Computed values

C3H3N7O3 (space group No. 2), ε_biax = +0.8% in the (100) plane / r2SCAN+D3(BJ) / cell volume per atom 10.8 Å^3/atom; vs lab value: unstrained C3H3N7O3 (P-1): volume 10.86 Å³/atom (150 K, diffraction)
BiN2F5 (space group Immm), +3% biaxial strain in the (100) plane, other dimensions held / PET-OMat-S+D3(BJ) (machine-learned potential) / energy relative to the unstrained structure 1.524 meV/atom / mean in-plane stress σ∥ (positive = tensile) 0.402 GPa
MnAl2Ge (space group No. 63), ε_biax = +3% in the (010) plane / SCAN+rVV10 / magnetic moment 0.14 μ_B/atom
Sn4Si7C (space group P3m1) / r2SCAN+SOC / E_f 0.44 eV/atom
SrB2S4 (space group No. 148) / DD-RSH-CAM / calculated minimum direct band gap 4.708 eV
Nb2Sn (space group I4/mmm) / MS0 / cell volume per atom 18.8 Å^3/atom
Y2CBrCl (space group No. 8), Cm ordering / GLLB-SC (remark: doubtful) / hole effective mass (harmonic mean over directions) 1.298 m_0
Ba2InO4 (space group No. 139) / DFT-LDA (remark: doubtful: it includes the strain energy of another functional's geometry) / E_f -2.41 eV/atom
InBi (space group P4/nmm), -1% uniaxial strain along [110] / DFT (PBEsol) (remark: doubtful: it relaxed to a cell whose proportions differ from the given one's by over 8%) / cell volume per atom 29.1 Å^3/atom; vs lab value: unstrained InBi (P4/nmm): volume 29.88 Å³/atom (diffraction)
Ni8N (space group No. 225), +1.5% strain along [001], no Poisson relaxation / DFT-LDA / density of states N(E) averaged over approximately EF ± 0.2 eV 1.444 states/eV per atom / DOS spin polarization near EF -38.23 % / largest local magnetic moment (spin contribution) 0.584 μB
Sc4AsS4 (space group No. 12), uniaxial strain ∥ [100]: +1.5% / r2SCAN meta-GGA / unit cell dimension a 12.62 Å / b-axis length 3.714 Å / lattice parameter c 9.187 Å / theoretical density 3.431 g/cm3 / mean NN distance 2.582 Å / shortest Sc–neighbor distance in the first coordination shell 2.536 Å
CCl2OS (space group No. 14) / r2SCAN+D3(BJ) / incompressibility 9 GPa